Simulation summary

We ran r²SCAN on La7PdTa7MoO32 (P1) and found that its volume is 13.6 Å³/atom.

When hexagonal palladium monotelluride is calculated with PBEsol, the volume is 21.0 Å³/atom. Experiment gives it a volume of 21.17 Å³/atom (diffraction).

When Nb5Ge4 (P63/mcm) is calculated with r²SCAN, the volume is 16.5 Å³/atom.

We ran r²SCAN+rVV10 on Ag(BF<sub>4</sub>)F<sub>2</sub> (P-1, no. 2) and found that its volume is 12.2 Å³/atom.

When CuAu-I InAlAs<sub>2</sub> is calculated with r²SCAN, the volume is 25.5 Å³/atom.

We ran r²SCAN on Hf<sub>3</sub>TiB<sub>8</sub>O<sub>20</sub> (P1, no. 1) and found that its volume is 8.3 Å³/atom.

We ran r²SCAN on KNaCa<sub>2</sub>Re<sub>2</sub>O<sub>10</sub> (P4/nmm, no. 129) and found that its volume is 17.3 Å³/atom.

We ran r²SCAN on Ta5W17GeSb (P4mm) and found that its volume is 16.6 Å³/atom.

When monoclinic B₅DyMgO₁₀ (P2₁/c, no. 14) is calculated with r²SCAN, the volume is 8.8 Å³/atom.

When Cu2O (I41/amd) is calculated with r²SCAN, the volume is 11.6 Å³/atom. Experimentally, Cu2O (Pn-3m) has a volume of 12.97 Å³/atom (diffraction).

We ran r²SCAN on Rh<sub>3</sub>CuGa<sub>2</sub> (P-3m1, no. 164) and found that its volume is 13.2 Å³/atom.

When Pt<sub>2</sub>BiSb (Pmma, no. 51) is calculated with r²SCAN+rVV10, the volume is 21.7 Å³/atom.

When Sr<sub>2</sub>Pt<sub>2</sub>Al (P3<sub>1</sub>21, no. 152) is calculated with r²SCAN, the volume is 23.9 Å³/atom.

We ran r²SCAN+rVV10 on In<sub>3</sub>Nb<sub>2</sub>O<sub>4</sub> (P-3m1, no. 164) and found that its volume is 14.7 Å³/atom.

When PrNiIn<sub>2</sub> (Cmcm, no. 63) is calculated with r²SCAN, the volume is 22.1 Å³/atom.

We ran r²SCAN+rVV10 on Hf<sub>2</sub>O<sub>3</sub>Te (Pca2<sub>1</sub>, no. 29) and found that its volume is 15.4 Å³/atom.